Calculated properties

Q: What does r²SCAN give for Be2Hg2ZnTe5 (I-4m2)?
A: The volume is 29 Å³ per atom.

Q: What does r2SCAN+D3(BJ) give for HfMoSe4 (Cm)?
A: The mean distance from the Hf site to its 6 nearest neighbours is 2.648 Å.

Q: What does r²SCAN give for beta-Sn (I41/amd) (+6.75% shear strain between [110] and [001])?
A: The density of states within about 0.2 eV of the Fermi level is 0.455 states/eV per atom, the mean Fermi velocity is 12.95 10⁵ m/s, the energy relative to the unstrained cell is 9.726 meV/atom and the shear stress is 1.668 GPa.

Q: What does SOGGA give for Ta4FeP (P4/mcc) (under biaxial strain of +2.4% in the (001) plane) (remark: doubtful)?
A: The extinction coefficient at 589 nm is 3.469.

Q: What does MACE-MPA-0+D3(BJ) (machine-learned potential) give for Cu2ZnGa2S5 (Cm)?
A: The formation energy is -0.7 eV per atom.

Task: estimate the rSCAN result for BaAg2SiS3Se (P21).
Answer: calculated band gap 1.2 eV

Task: estimate the PBEsol+SOC result for CaFeBi2O6 (R3).
Answer: magnetic moment 0.2 μB per atom

Q: What does r²SCAN give for ordered CuGa0.5Al0.5Se2 (Aem2) (under biaxial strain of +3.6% in the (001) plane)?
A: The lattice constant a is 8.204 Å, the lattice constant b is 8.220 Å, the lattice constant c is 10.63 Å, the density is 5.002 g/cm³, the mean distance to the nearest neighbour is 2.403 Å and the shortest distance from Ga to its first shell of neighbours is 2.414 Å.

Task: estimate the HSE12+SOC result for Sc5PdAl4 (P4/mmm) (remark: doubtful).
Answer: density of states within about 0.2 eV of the Fermi level 0.255 states/eV per atom

Q: What does LDA give for MnGa2Al6 (P-62m) (+2% uniaxial strain along [0001]) (remark: doubtful)?
A: The density of states within about 0.2 eV of the Fermi level is 0.348 states/eV per atom.

Q: What does PBEsol give for HgGeSe (Pmn2_1) (under biaxial strain of +2.4% in the (001) plane)?
A: The volume is 26 Å³ per atom.

Task: estimate the PBEsol result for ordered GaSb0.5As0.5 (Cm) (Cm atomic arrangement with 54% mixed pairs).
Answer: formation energy -0.2 eV per atom

Q: What does PBEsol give for Si2CN4 (Aea2) (+1% uniaxial strain along [010])?
A: The electron effective mass is 0.99 electron masses.

Q: What does HSE06 give for ordered Au2Se0.5S0.5 (R-3m)?
A: The density of states within about 0.4 eV of the Fermi level is 0.421 states/eV per atom.

Task: estimate the HISS result for mercury chromite (I4_1/amd) ((100) plane strained biaxially by -3%, remaining dimensions unchanged).
Answer: calculated smallest direct gap 4.164 eV and largest spin moment on one atom 2.455 μB
Experiment gives HgCr2O4 (Fd-3m) an ordered moment of 1.74 μB (for Cr, assuming a single magnetic phase, at a low temperature, by neutron diffraction, on a polycrystal).

Task: estimate the r2SCAN+rVV10 result for C6H10INO2 (P-1) (at 4 GPa).
Answer: calculated band gap 4.0 eV